[DFT (LDA)] cubic Ru (space group Fm-3m, no. 225): mean carrier speed at the Fermi energy = 7.173 10⁵ m/s, arithmetic mean of the Voigt and Reuss shear moduli = 216.9 GPa, polycrystalline Young's modulus (Hill) = 541.4 GPa, elastic constant C11 = 551.2 GPa, elastic constant C12 = 261.9 GPa, elastic constant C44 = 284.5 GPa; vs measured: Ru (P63/mmc): shear modulus 176 GPa; Ru (hcp, P63/mmc): Young's modulus 432 GPa
[DFT-r2SCAN] full-Heusler TiCo2Sn: mean carrier speed at the Fermi energy = 4.448 10⁵ m/s, max. atomic spin moment m_s = 1.239 μB; vs measured: ordered moment 1.03 μB (for Co, Moment per Co)
[WC] alpha-Ti (remark: doubtful): mean carrier speed at the Fermi energy = 2.498 10⁵ m/s
[DFT-PBEsol] cubic NiCu (space group Pm-3m, no. 221): mean carrier speed at the Fermi energy = 2.160 10⁵ m/s, arithmetic mean of the Voigt and Reuss shear moduli = 43.93 GPa, elastic constant C44 = 138.1 GPa, max. atomic spin moment m_s = 0.126 μB
[DFT-PBE] tetragonal ordered Ta0.5Nb0.5Ir (space group P4/mmm, no. 123) (remark: doubtful): mean carrier speed at the Fermi energy = 5.303 10⁵ m/s
[rev-vdW-DF2] orthorhombic TaAl (space group Cmmm, no. 65) (remark: doubtful): mean carrier speed at the Fermi energy = 5.658 10⁵ m/s
[r²SCAN+rVV10] beta-La: mean carrier speed at the Fermi energy = 4.443 10⁵ m/s, arithmetic mean of the Voigt and Reuss shear moduli = 11.63 GPa, polycrystalline Young's modulus (Hill) = 30.60 GPa, structural energy difference ΔE relative to the hcp phase = -16.18 meV per atom, Poisson's ratio (Voigt–Reuss–Hill average) = 0.315, polycrystalline P-wave velocity = 2.587 km/s; vs measured: Poisson's ratio 0.28 (fcc, polycrystal, derived from measured elastic moduli); La (P63/mmc): Young's modulus 39 GPa (polycrystal, 298 K, as-cast ingot with voids and Si impurity, tensile test); La (dhcp, P63/mmc): shear modulus 14.9 GPa; La (α, P63/mmc): longitudinal speed of sound 2770 m/s
[vdW-DF] hexagonal HgGeN2 (space group P-6m2, no. 187), lattice fixed to that of HgSiN2: mean carrier speed at the Fermi energy = 3.088 10⁵ m/s